[PBE] tetragonal Li6UN4 (P-42m), ISPIN = 1: V/N = 11.4 Å^3/atom
[r2SCAN+rVV10] GaSbO4 (P2/c), no spin: V/N = 10.5 Å^3/atom
[r2SCAN] natisite-type Na2TiGeO5: V/N = 12.6 Å^3/atom; vs observed: volume 13.74 Å³/atom (diffraction)
[r2SCAN+U] monoclinic FeSbO2F4 (Cc): V/N = 17.6 Å^3/atom
[r2SCAN] MgFe2As2 (P21/m): V/N = 18.8 Å^3/atom
[r2SCAN] orthorhombic Ba7O2(O2)5 (Cmcm): V/N = 18.1 Å^3/atom
[r2SCAN] hexagonal BaSn5 (P6/mmm): V/N = 30.4 Å^3/atom
[r2SCAN] hexagonal EuGaSi (P-6m2): V/N = 22.1 Å^3/atom
[r2SCAN+rVV10] TiMn4Cu2Sn (Amm2): V/N = 14.8 Å^3/atom
[r2SCAN] tetragonal CaZn2Al2 (I4/mmm): V/N = 19.0 Å^3/atom
[r2SCAN+D4] orthorhombic SiClF3 (Cmc21): V/N = 20.0 Å^3/atom
[PBEsol] hexagonal PaNiP (P63/mmc): V/N = 16.3 Å^3/atom
[r2SCAN+rVV10] FeCl3 (Cm): V/N = 23.6 Å^3/atom; vs observed: FeCl3 (R-3): volume 23.04 Å³/atom (diffraction)
[r2SCAN+rVV10] GdSeI (Pmmn): V/N = 35.9 Å^3/atom
[PBE] tetragonal Ti2FeCoSb2 (P-4m2): V/N = 17.3 Å^3/atom
[r2SCAN+D4] monoclinic Ge(PO4)(OH) (Cc): V/N = 9.8 Å^3/atom
[HSE06] cubic K2NaAgF6 (Fm-3m): V/N = 15.7 Å^3/atom
[r2SCAN] orthorhombic NaCu2P (Cmcm): V/N = 15.8 Å^3/atom
[r2SCAN] Ba2PN3 (Cmcm): V/N = 17.3 Å^3/atom
[r2SCAN] orthorhombic EuRh2Sb (Cmcm): V/N = 19.9 Å^3/atom
[HSE06] monoclinic Ba5Lu2Hf5O18 (Pm): V/N = 14.3 Å^3/atom
[r2SCAN] rhombohedral ThNi2Al (R-3m): V/N = 17.5 Å^3/atom
[r2SCAN] orthorhombic Hf3Ni2PtSn3 (Imm2): V/N = 19.6 Å^3/atom
[PBE] HoAu3 (C2/m): V/N = 20.0 Å^3/atom; vs observed: HoAu3 (Pmmn): volume 19.13 Å³/atom (diffraction)
[PBE] trigonal Li2Y3Mn2Te8 (P-3m1): V/N = 31.1 Å^3/atom
[r2SCAN] triclinic YHfSbO6 (P-1): V/N = 12.2 Å^3/atom
[r2SCAN] cubic HgI2 (I-43m): V/N = 56.5 Å^3/atom; vs observed: HgI2 (P42/nmc): volume 39.67 Å³/atom (200 K, diffraction)
[r2SCAN] B19 MoRh (Pmma): V/N = 14.5 Å^3/atom
[r2SCAN] monoclinic Na5NiS4 (P21/m): V/N = 21.8 Å^3/atom
[r2SCAN] Sc2CoC3 (Amm2): V/N = 10.9 Å^3/atom
[r2SCAN] K2AgInBi2 (Ibam): V/N = 33.6 Å^3/atom
[r2SCAN] Ir10B (P3m1): V/N = 13.6 Å^3/atom